Simulation summary

When unstrained Ru2Ge3 (P-4c2) is measured, the volume is 14.76 Å³/atom (diffraction). According to hybrid DFT (HSE06), Ru2Ge3 (P-4c2) (+3% biaxial strain in the (001) plane) has an average volume per atom of 15.6 Å^3/atom. At the PET-OMAD-S (machine-learned potential) level, ScAg2Zn (Fm-3m) shows a formation energy of -0.25 eV atom⁻¹. According to DFT-PBEsol, Ag1 Cd1 Cu1 Sc1 (F-43m) (at the lattice parameters of ScAgCuIn) has a softest optical mode frequency at q = 0 (negative if unstable) of 96.81 1/cm. According to DFT (r2SCAN), Ra4 S3 Se3 Sr2 (C2) has a static ε_r of 13.8. At the MACE-MPA-0 (machine-learned potential) level, Al1 Cs1 S2 (C2/c) shows an incompressibility of 14 GPa. According to PET-OMat-S (machine-learned potential), Ag4 As2 Ca1 (R-3m) (at the lattice parameters of Ag4CaSb2) (remark: without LO-TO splitting) has a top zone-centre optical mode of 138 1/cm. At the hybrid DFT (HSE06) level, Cu2 Mn1 O1 Se3 Sn1 (Cm) shows a maximum local spin moment of 4.208 μ_B. At the hybrid DFT (HSE06) level, Fe2 Ir1 Ru1 Si4 Sr2 (C222) shows a net magnetic moment μ of 0.36 μB/atom. According to PET-MAD-S 1.6 (machine-learned potential), Al2WMo (P4mm) has a c44 of 125.2 GPa, a Poisson's ratio ν_H in the Hill approximation of 0.262, a longitudinal sound speed in the polycrystalline material of 5.723 km/s, a polycrystalline transverse sound velocity of 3.252 km/s and an elastic-constant Debye temperature T_D of 433.5 K. According to mBEEF, Al1 Ba1 Pd1 Sr1 (R3m) has a calculated energy gap of 0.00 eV. According to PET-OMat-S (machine-learned potential), Al1 As4 In4 Sb1 (R3m) has a formation energy of -0.23 eV atom⁻¹. According to SCAN+rVV10, BaHN (Pnma) has an average volume per atom of 17.1 Å^3/atom. According to DFT-PBEsol, Hf1 Mg1 O6 Sc2 (R3) has a G_Hill of 80.42 GPa, an E_Hill of 208.5 GPa, a c11 of 304.7 GPa, a c12 of 145.4 GPa and a c13 of 102.8 GPa. At the DFT (r2SCAN) level, BaSrHf2O6 (R3) (+2.25% shear strain between [0001] and [11-20]) shows a mean nearest-neighbour distance of 2.147 angstrom, a d_min(Sr–first shell) of 2.437 angstrom and a longest center-to-vertex distance in the Sr coordination polyhedron of 2.643 angstrom. At the TM level, Ge1 Mo1 Te3 (R-3) shows a net magnetic moment μ of 0.52 μB/atom. According to PET-OMAD-S (machine-learned potential), Ca4 N1 P1 Te1 (Cmcm) has a softest optical mode frequency at q = 0 (negative if unstable) of -39.29 1/cm. At the DFT (r2SCAN) level, Pb1 S2 (Pa-3) shows a calculated energy gap of 1.03 eV. According to DFT (r2SCAN), LiTlCl2 (Cmcm) (-3% biaxial strain in the (010) plane) has a unit cell dimension a of 3.916 angstrom, a cell length b of 14.80 angstrom, a c-axis length of 6.888 angstrom, a mass density of 4.696 g/cm^3, a mean nearest-neighbour distance of 2.560 angstrom and a d_min(Tl–first shell) of 3.236 angstrom. According to SevenNet-l3i5 (machine-learned potential), Ag2 Be1 O4 Ti1 (I-42m) has an average volume per atom of 12.4 Å^3/atom. According to GFN1-xTB (tight binding), As4 Ga3 In1 (P-4m2) has an average volume per atom of 24.3 Å^3/atom. Experimentally, Si0.5Ge0.5 (alloy, amorphous) has an optical gap of 1.45 eV (film, hydrogenated a-Si,Ge:H, about 50 at.% Ge, glow discharge, Tauc plot). According to hybrid DFT (HSE06), Ge1 Si1 (P4_322) (+2.4% axial strain along [001] at fixed cross-section) has a calculated energy gap of 0.99 eV. According to DFT (r2SCAN), La3 S6 Y1 (P3m1) (under biaxial strain of -1% in the (11-20) plane) has a softest optical mode frequency at q = 0 (negative if unstable) of 54.36 1/cm, a direction-averaged optical dielectric constant of 6.304 and an isotropically averaged refractive index n(λ → ∞) of 2.511. At the r2SCAN+D3(BJ)-ATM level, Pt2 S5 Ta1 Te1 (Cm) shows an average DOS within approximately ±0.4 eV of the Fermi level of 0.247 states/eV per atom. At the DFT-PBEsol level, MoRu2Si (P4/mmm) shows a formation energy of -0.40 eV atom⁻¹. At the DFT-PBEsol level, Pb6 S5 (C2/m) (under biaxial strain of -1% in the (001) plane) shows an average DOS within approximately ±0.4 eV of the Fermi level of 0.210 states/eV per atom, an E_strain of 0.680 meV per atom and an average in-plane stress (σ_xx + σ_yy)/2 (tensile > 0) of -0.408 GPa. According to DFT (r2SCAN), Ac1 As4 K2 La1 Li4 (C2/m) (remark: without LO-TO splitting) has a top zone-centre optical mode of 384 1/cm. According to DFT-PBEsol, Li2 S1 Se5 V2 (P1) (remark: doubtful: it relaxed to a cell whose proportions differ from the given one's by over 8%) has an electron band mass of 1.47 m0. At the DFT (r2SCAN) level, Ga2 Ge1 O4 (Ama2) (under biaxial strain of +1% in the (010) plane) shows a unit cell dimension a of 8.368 angstrom, a cell length b of 9.701 angstrom, a c-axis length of 5.128 angstrom, a mass density of 4.405 g/cm^3, a mean nearest-neighbour distance of 1.838 angstrom and a d_min(Ga–first shell) of 1.781 angstrom. According to r2SCAN+rVV10, MgYCo4 (F-43m) has a formation energy of -0.08 eV atom⁻¹. According to GAM, Al1 B2 In1 Sb4 (R3m) has a formation energy of 0.61 eV atom⁻¹. According to hybrid DFT (HSE06), Be1 Hg1 Te4 Zn2 (P-42m) has an average volume per atom of 28.6 Å^3/atom. According to HSE12s+SOC, As2 Ca1 La1 Pd2 (P-3m1) (+3.6% strain applied along the [11-20] axis) has a calculated energy gap of 0.00 eV.